Computed values

In the lab, unstrained Co2MnGa (L21 full Heusler (Cu2MnAl type), Fm-3m) shows a saturation moment per atom of 1.012 μB (magnetometry). LDA (VWN) predicts that Heusler Co2MnGa in Fm-3m (-2.4% uniaxial strain along [110]) has a net spin moment of 1.01 Bohr magnetons per atom.
DFT-HSE06 predicts that Eu4Sb2O in I4/mmm (+2.4% biaxial strain in the (001) plane) has a net spin moment of 4.00 Bohr magnetons per atom.
DFT-PBEsol gives MnGaNO in Pca21 (remark: not the ground state) a strong-absorption onset (α = 10 μm⁻¹) of 3.242 eV, a reflectance at 589 nm of 18.20 %, a k (589 nm) of 0.218, a refractive index at 193 nm of 2.146 and a k (193 nm) of 1.248.
SOGGA gives LaIr2Ga2 in I4/mmm, #139 an electronic DOS in a window of about ±0.2 eV centered on the Fermi energy of 0.456 states/eV per atom.
DFT-r2SCAN gives Zr3Pt2NiGe3 in P3m1 (+1% biaxial strain in the (11-20) plane) a calculated direct gap Eg,dir of 1.448 eV.
DFT-PBEsol gives Zn7S3Se4 in Imm2, #44 (biaxially strained by -0.5% in the (001) plane) a calculated direct gap Eg,dir of 1.341 eV.
r2SCAN+D3(BJ) gives Ta2ReS4Se2 in P3m1, #156 a formation energy of -0.92 eV atom⁻¹.
DFT-r2SCAN predicts that WMo2Si2C5 in R3m, #160 has a formation energy of 0.25 eV atom⁻¹.
SevenNet-l3i5 (machine-learned potential) gives BaSrCuP2 in Cmc2_1, #36 a G_VRH of 20.58 GPa, an E_VRH of 52.64 GPa, a Poisson's ratio from the Hill-averaged bulk and shear moduli of 0.279, a vL (polycrystal) of 3.966 km s⁻¹, a transverse sound velocity vt of the polycrystalline aggregate of 2.197 km s⁻¹ and an elastic Debye temperature θD of 242.0 K.
DFT-PBEsol gives Ce5P4S in Immm, #71 an electronic DOS in a window of about ±0.2 eV centered on the Fermi energy of 2.592 states/eV per atom, a spin polarization P close to the Fermi level of 44.22 %, a G_VRH of 54.10 GPa, an E_VRH of 133.1 GPa, a max. atomic spin moment ms of 0.402 Bohr magnetons and a Poisson's ratio from the Hill-averaged bulk and shear moduli of 0.230.
In experiments on Ga2O3 (beta, monoclinic, C2/m), the band gap is 4.6 eV (powder, 300 K, diffuse reflectance). TPSSh gives Ga2O3 in Pnma, #62 a calculated band gap of 2.59 eV.
DFT-r2SCAN predicts that ZrMn2Ga3 in P4/mmm, #123 has a net spin moment of 0.00 Bohr magnetons per atom.
Experimentally, ZnSb2O6 (P42/mnm) has a volume of 11.19 Å³/atom (diffraction). DFT-PBEsol gives ZnSb2O6 in C2/m, #12 a mean atomic volume of 12.3 Å3/atom.
mBEEF predicts that CaSbO3 in R-3 has a calculated band gap of 1.80 eV.
Experimentally, ZnS (F-43m) has a volume of 19.84 Å³/atom (diffraction). PET-OMAD-S (machine-learned potential) predicts that zinc-blende ZnS in F-43m, #216 has a mean atomic volume of 19.2 Å3/atom.
HSE06+D3 predicts that BiAs5Se6Te3 in P3m1, #156 has a mean atomic volume of 25.2 Å3/atom.
r2SCAN+D3(BJ) predicts that Bi2SbGaS6 in R3m, #160 (pressurized to 1.5 GPa) has an a-axis length of 3.833 Å, a c-axis length of 53.77 Å, a crystallographic density Dx of 5.838 g/cm^3, a mean nearest-neighbour distance of 2.648 Å, a shortest center-to-vertex distance in the Ga coordination polyhedron of 2.431 Å and a largest Ga–ligand distance in the first coordination shell of 2.717 Å.
PET-OMat-S (machine-learned potential) predicts that Pd6Se in R-3m, #166 has a C44 of 18.84 GPa, a Poisson's ratio from the Hill-averaged bulk and shear moduli of 0.442, a vL (polycrystal) of 3.993 km s⁻¹, a transverse sound velocity vt of the polycrystalline aggregate of 1.290 km s⁻¹ and an elastic Debye temperature θD of 174.8 K.
Experimentally, unstrained CeRu2As2 (I4/mmm) has a saturation moment per atom of 0.234 μB (powder, in a saturating field, along c, 2 K, high-field magnetisation along the easy axis). DFT-HSE06 predicts that CeRu2As2 in I4/mmm, #139 (biaxially strained by +2% in the (001) plane) has a net spin moment of 0.18 Bohr magnetons per atom.
Experiment gives C16H4Cl4N4 (P-1) at ambient pressure a volume of 12.89 Å³/atom (296 K, diffraction). CHGNet 0.3.0+D3(BJ) (machine-learned potential) gives C16H4Cl4N4 in P-1, #2 (pressurized to 1 GPa) a mean atomic volume of 11.1 Å3/atom.
SevenNet-0 (machine-learned potential) predicts that TaNiGe in P-62m, #189 has an elastic Debye temperature θD of 265.1 K.
DFT-PBEsol predicts that La2Sc3GaN6 in Pm, #6 has a formation energy of -1.37 eV atom⁻¹.
PBE+U predicts that GdRh5Ga in R-3, #148 has a mean atomic volume of 16.7 Å3/atom.
DFT-HSE06 gives In2Ga3P4As in Cm, #8 an a-axis length of 13.29 Å, a lattice parameter b of 3.998 Å, a c-axis length of 9.844 Å, a crystallographic density Dx of 4.641 g/cm^3, a mean nearest-neighbour distance of 2.416 Å and a conventional unit cell angle β of 119.3 deg.
Experiment gives unstrained BiSeI (Pnma) a volume of 32.34 Å³/atom (293 K, diffraction). SevenNet-l3i5+D3(BJ) (machine-learned potential) gives BiSeI in P2_1/m, #11 (biaxially strained by +1% in the (100) plane) a mean atomic volume of 34.9 Å3/atom.
DFT-r2SCAN predicts that SnZn5S2Se4 in C2/m, #12 has a mean atomic volume of 20.8 Å3/atom.
DFT-HSE06 gives orthorhombic In2W3O12 a largest O–ligand distance in the first coordination shell of 1.768 Å.
DFT-HSE06 gives Ni2Ag2In5Bi in P3m1, #156 (+3% equibiaxial strain in (0001), other strain components zero) an electronic DOS in a window of about ±0.2 eV centered on the Fermi energy of 0.356 states/eV per atom, an E(ε) − E(0) of 17.50 meV atom⁻¹ and an avg. in-plane stress (+ = tension) of 4.162 GPa.
DFT (LDA) gives CsRbPdC2 in P3m1, #156 a G_VRH of 14.54 GPa, an E_VRH of 38.79 GPa, a C11 of 38.47 GPa, a C12 of 22.46 GPa and a C13 of 13.64 GPa.
DFT-r2SCAN predicts that Zr4W in I4/m, #87 has an electronic DOS in a window of about ±0.2 eV centered on the Fermi energy of 1.166 states/eV per atom.
PET-OMat-S (machine-learned potential) predicts that Ca2NiI in P21/m has a G_VRH of 15.36 GPa, an E_VRH of 38.62 GPa, a Poisson's ratio from the Hill-averaged bulk and shear moduli of 0.257, a vL (polycrystal) of 3.479 km s⁻¹, a transverse sound velocity vt of the polycrystalline aggregate of 1.989 km s⁻¹ and an elastic Debye temperature θD of 215.6 K.
LAK predicts that SrAu2Ga2 in Fddd, #70 (remark: doubtful: it includes the strain energy of another functional's geometry) has a formation energy of -0.47 eV atom⁻¹.